{"formula": "Na5AsO4Te", "sg": "P4/nmm", "xc": "hybrid DFT (HSE06)", "volume per atom [Å3/atom]": 20.2}
{"formula": "In2Ga2Al3P7", "sg": "R3m", "case": "neutral Ga-site vacancy (site 2 of 2), 42-atom cell", "xc": "DFT (LDA)", "remark": "doubtful: the moment doesn't fit the electron count, so bands are partly filled on this k-mesh", "calculated maximum gap around the Fermi energy [eV]": 0.490, "calculated electronic gap between occupied and empty levels [eV]": 0.000}
{"formula": "HfZr2S6", "sg": "P-31m", "xc": "HSE12", "calculated electronic band gap [eV]": 1.98}
{"formula": "mullite-type Bi2Fe4O9", "case": "As-on-Bi substitution, 1 in 4", "xc": "PBEsol+DMFT", "remark": "not the ground state", "max. long-lived d moment (PM state) [μB]": 4.718, "largest equal-time local magnetic moment of any d shell [μB]": 4.744}
{"formula": "In2AlNP2", "sg": "Imm2", "case": "(010)-oriented surface, 7.9 Å film", "xc": "DFT (r2SCAN)", "VBM depth below vacuum [eV]": 4.61}
{"formula": "Co4Pt5", "sg": "I4/mmm", "case": "Ga-on-Pt substitution (next to 8 Co and 4 Pt), 1 in 15", "xc": "MACE-MPA-0 (machine-learned potential)", "substitution energy E_sub [eV]": -0.90}
{"formula": "Au2Ag3Pd5Sn2", "sg": "Cm", "xc": "hybrid DFT (HSE06)", "remark": "doubtful", "excess enthalpy over a mechanical mixture of Amm2 AuAg4Sn and Amm2 AuPd4Sn [meV/atom]": -20.90}
{"formula": "BeP2", "sg": "C2/c", "xc": "DFT (LDA)", "remark": "doubtful: it includes the strain energy of another functional's geometry", "E_f [eV atom⁻¹]": -0.35}
{"formula": "Sc5SiTe4", "sg": "I4/m", "case": "(100)-oriented surface, 13.6 Å film", "xc": "r2SCAN+D3(BJ)-ATM", "remark": "doubtful: it includes the strain energy of another functional's geometry", "specific surface energy [J m⁻²]": 1.03}
{"formula": "InAl4P2As3", "sg": "Imm2", "case": "(100)-oriented surface, 4.0 Å film", "xc": "DFT (PBEsol)", "calculated electronic band gap [eV]": 1.53}
{"formula": "MnRu5Al4", "sg": "P4/mmm", "case": "(110)-oriented surface, 8.4 Å film", "xc": "DFT (LDA)", "WF [eV]": 4.83}
{"formula": "h-WO3", "sg": "P6/mmm", "xc": "hybrid DFT (HSE06)", "calculated electronic band gap [eV]": 1.70, "experiment": "WO3 (P6/mmm): band gap = 2.81 eV (nanostructure, UV-vis diffuse reflectance)"}
{"formula": "ordered Zr0.75Ti0.25Rh", "sg": "P4/mmm", "xc": "DFT (PBEsol)", "elastic stiffness constant C33 [GPa]": 222.2, "elastic stiffness constant C44 [GPa]": 40.65, "Hill-averaged Poisson ratio": 0.432, "speed of sound (longitudinal, polycrystalline) [km/s]": 4.863, "shear sound speed (polycrystalline) [km/s]": 1.684, "θ_D from the mean sound velocity [K]": 224.0}
{"formula": "CdSn4Se5", "case": "(001) film, about 15 Å thick ({100} on the underlying cubic axes)", "xc": "hybrid DFT (HSE06)", "calculated electronic band gap [eV]": 0.00}
{"formula": "W2Mo2STe7", "sg": "Cm", "xc": "rev-vdW-DF2", "calculated electronic band gap [eV]": 0.58}
{"formula": "Ca4Ag2AuBi", "sg": "R-3m", "xc": "DFT (PBEsol)", "B_0 [GPa]": 45}
{"formula": "Ag2ZnF5", "sg": "Cmcm", "case": "(001) surface, 15.9 Å film", "xc": "MS-B86bl", "calculated electronic band gap [eV]": 0.00}
{"formula": "Ag2SnSiTe4", "sg": "Fmm2", "case": "neutral Sn interstitial, 32-atom cell, from the pure elements", "xc": "DFT (r2SCAN)", "formation energy E_f [eV]": 1.12}
{"formula": "Ti3As", "sg": "I-4", "case": "Ge-on-As substitution, 12.5% Ge", "xc": "hybrid DFT (HSE06)", "near-Fermi-level density of states (DOS, window half-width ≈ 0.4 eV) [states/eV per atom]": 0.479}
{"formula": "LuOBr", "sg": "R-3m", "case": "sheet, 1 layer", "xc": "MS0", "electron affinity [eV]": 3.08}
{"formula": "SrGa2B2O7", "sg": "Cmcm", "case": "N-on-O substitution (site 4 of 4), 3.57% N", "xc": "hybrid DFT (HSE06)", "calculated maximum gap around the Fermi energy [eV]": 2.545, "calculated electronic gap between occupied and empty levels [eV]": 2.545, "total spin magnetic moment of the cell [μB]": 1, "maximum local spin moment [μB]": 0.492}
{"formula": "TiMnTe4", "sg": "P-3m1", "case": "neutral Ti-site vacancy, 24-atom cell, from the pure elements", "xc": "DFT (r2SCAN)", "remark": "doubtful: it includes the strain energy of another functional's geometry", "formation energy E_f [eV]": 3.76}
{"formula": "Hf2ZrS4Se2", "sg": "P1", "case": "Sc substituting for Zr, 1 in 4", "xc": "HSE06+D3(BJ)", "calculated maximum gap around the Fermi energy [eV]": 1.195, "calculated electronic gap between occupied and empty levels [eV]": 0.000}
{"formula": "U2RhSi3", "sg": "P6/mmm", "case": "neutral Rh-on-U antisite (next to 12 Si), 36-atom cell, from the pure elements", "xc": "hybrid DFT (HSE06)", "remark": "doubtful: it includes the strain energy of another functional's geometry", "formation energy E_f [eV]": 7.83}